{"compound": "rock-salt titanium nitride", "space_group": "Fm-3m, #225", "system": "uniaxial strain ∥ [110]: -3.6%", "experimental value": "unstrained TiN (Fm-3m): volume 9.49 Å³/atom (diffraction)", "method": "r²SCAN", "volume [Å^3/atom]": 9.3}
{"compound": "tetragonal YC2", "space_group": "I4/mmm", "experimental value": "volume 13.95 Å³/atom (diffraction)", "method": "r²SCAN", "volume [Å^3/atom]": 13.9}
{"compound": "beta-tin", "system": "(001)-plane biaxial strain: +1.5%", "experimental value": "unstrained Sn (I41/amd): volume 27.05 Å³/atom (diffraction)", "method": "GGA-PBEsol", "volume [Å^3/atom]": 27.4}
{"compound": "half-Heusler magnesium silver antimonide", "experimental value": "MgAgSb (I-4c2): volume 22.27 Å³/atom (diffraction)", "method": "LDA", "volume [Å^3/atom]": 21.8}
{"compound": "TaRhCo2", "space_group": "P4/mmm, #123", "method": "GGA-PBEsol", "volume [Å^3/atom]": 12.5}
{"compound": "4H-silver", "experimental value": "volume 18.04 Å³/atom (diffraction)", "method": "LDA", "volume [Å^3/atom]": 16.3}
{"compound": "zinc-blende cadmium telluride", "experimental value": "volume 34.01 Å³/atom (diffraction)", "method": "MS2", "volume [Å^3/atom]": 34.2}
{"compound": "Sr2AsI", "space_group": "R-3m, #166", "method": "LDA", "volume [Å^3/atom]": 33.1}
{"compound": "TaVC2", "space_group": "P-6m2, #187", "method": "GGA-PBEsol", "volume [Å^3/atom]": 11.7}
{"compound": "ordered Sc0.5Al0.5N", "space_group": "P3m1, #156", "system": "(0001)-plane biaxial strain: +1.2%", "method": "LDA", "volume [Å^3/atom]": 11.9}
{"compound": "layered LiRhO2", "method": "PET-MAD-S 1.6 (machine-learned potential)", "volume [Å^3/atom]": 9.3}
{"compound": "rock-salt cadmium oxide", "experimental value": "volume 12.95 Å³/atom (diffraction)", "method": "GGA-PBE", "volume [Å^3/atom]": 13.7}